Computed values

We ran r²SCAN+SOC on Ag_Pd (site 2 of 2) in D022 TaPd₃ (1 of 27 replaced) (remark: doubtful: it includes the strain energy of another functional's geometry) and found that its ΔE_sub is 1.2 eV.
We ran DFT-LDA on C_N in Ti₃ZnN (Cmcm) (1 of 6 replaced) and found that its DOS near EF (about ±0.4 eV) is 0.744 states/eV per atom.
We ran SevenNet-l3i5 (machine-learned potential) on Ba2Zn2O2SeTe (P3m1) and found that its cell volume per atom is 25 Å³/atom.
We ran r2SCAN meta-GGA on Ca₂AuN (Cmcm) and found that its a is 3.527 Å, its lattice constant b is 18.19 Å and its cell length c is 4.930 Å. Experiment gives it a = 3.581, b = 18.064, c = 4.919 Å (diffraction, on the paper's own axes).
We ran DFT-LDA on a freestanding sheet of Ta₂CS₂ and found that its vacuum work function is 5.6 eV.
We ran r2SCAN meta-GGA on neutral Vac_N (next to 6 In) in YIn₃N₄ (Pm-3m) (periodic cell with 32 atoms) and found that its DOS near EF (about ±0.4 eV) is 0.162 states/eV per atom.
When neutral Vac_S (next to 2 Co, 1 Cu and 1 Ni) in CuCoNiS₄ (Imma) (vs. pure elements, 28 atoms/cell) is calculated with DFT-LDA (remark: doubtful: it includes the strain energy of another functional's geometry), the formation enthalpy is 2.3 eV.
We ran DFT (PBEsol) on Cu₂Sb₃(10-11) surface (R-3c) (thickness t = 11.2 Å) and found that its DOS near EF (about ±0.2 eV) is 0.418 states/eV per atom.
When Sn_Bi (site 2 of 2) in ScBi₂InO₆ (R3) (1 of 8 replaced) is calculated with HSE06 hybrid DFT, the theoretical maximum bandgap in the neighbourhood of the Fermi energy is 1.392 eV, the theoretical energy gap between occupied and unoccupied states is 1.369 eV, the total spin magnetic moment of the cell is 1 μB and the largest local magnetic moment (spin contribution) is 0.210 μB.
We ran r²SCAN+SOC on La₂Cu₆P₃ (P-62m) and found that its DOS near EF (about ±0.4 eV) is 0.398 states/eV per atom.
When a slab model of the (001) surface of Mg₂Sc₂Zr (film thickness ~11 Å, plane indexed on the ordered lattice, Ag replacing the outermost Mg atoms) is calculated with HSE06 hybrid DFT, the theoretical E_gap is 0.0 eV.
We ran r2SCAN meta-GGA on TaW₂MoN₄ (P-6m2) and found that its a is 2.860 Å, its cell length c is 11.54 Å, its ρ_calc is 14.23 g/cm³, its nearest-neighbor distance averaged over all atoms is 2.181 Å and its smallest interatomic separation is 2.157 Å.